DFT results

monoclinic CaCdBr4 [C2/m, monoclinic], two-dimensional structure, layer count 1 by PBE+D3(BJ) → average nearest-neighbor distance 2.825 Å, separation of the outermost nuclei along the surface normal 3.233 Å, unit cell dimension a 4.097 Å, unit-cell edge length b 7.060 Å
triclinic HfZr3O8 [P1, triclinic] by DFT (PBE) → mean atomic volume 11.9 Å3/atom
zinc-blende MgSe [F-43m] by vdW-DF → formation energy -1.41 eV/atom [observed: MgSe (phase not stated): formation enthalpy -65.2 kcal/mol, or -1.41 eV/atom (298 K)]
(11-20) rhombohedral GaAlSb2 surface [R3m, rhombohedral], thickness t = 4.3 Å by DFT-LDA → CBM depth below vacuum 4.01 eV
HInO2 [Pmn21], (100) surface, 4.9 Å film by revPBE+D3(BJ) → CBM depth below vacuum 4.20 eV
trigonal Ga4Se3S [P3m1, trigonal] by r2SCAN+D3(BJ) → unit cell dimension a 3.711 Å, cell length c 31.83 Å
orthorhombic hafnium zirconate [Cmmm, orthorhombic] by DFT (PBE) → formation energy -3.43 eV/atom
cubic Si5Ge3 [P-43m, cubic] by PBE0 → computed energy gap 1.88 eV
tetragonal PbTiO3 [P4mm], neutral Ti-on-Pb antisite, 30-atom cell, from the pure elements by DFT (PBEsol) → defect formation enthalpy ΔHf -1.44 eV
hexagonal MoVS4 [P-6m2, hexagonal], Bi_Mo defect, 1 out of 4 by DFT (PBE) → N(E) within ~0.4 eV of EF 0.481 states/eV per atom, spin polarization near the Fermi level -18.59 %, total spin moment ms of the cell 2.631 μ_B, largest atomic spin magnetic moment 0.660 μ_B
trigonal In4Te2SeS [P3m1, trigonal], Br_Se defect, 1 out of 4 by optB86b-vdW (remark: doubtful) → total spin moment ms of the cell 0.111 μ_B, largest atomic spin magnetic moment 0.006 μ_B
1T-Nb2CS2 by PBE+D3(BJ) → mean atomic volume 15.3 Å3/atom [observed: volume 15.82 Å³/atom (diffraction)]
monoclinic Ta3Nb2C5 [C2/m, monoclinic], neutral V_Ta defect (site 2 of 2), 30 atoms per supercell, pure elements as reference by PET-OMAD-S (machine-learned potential) → defect formation enthalpy ΔHf 4.39 eV
SnPb2Si3Ge6 [P31m], (10-10) surface, 18.7 Å film by HSE06 hybrid DFT → E_vac − EF 4.13 eV
orthorhombic GaAl4As5 [Imm2, orthorhombic] by PET-OMat-S+D3(BJ) (machine-learned potential) → bulk elastic modulus 72 GPa
SnPbSi4C5Ge [Cm] by LAK → N(E) within ~0.4 eV of EF 0.120 states/eV per atom